Calculated properties

With r2SCAN meta-GGA, we obtain for chalcopyrite CuInS2 (I-42d) a volume of 21.2 Å³/atom. When it is measured, the volume is 21.22 Å³/atom (diffraction).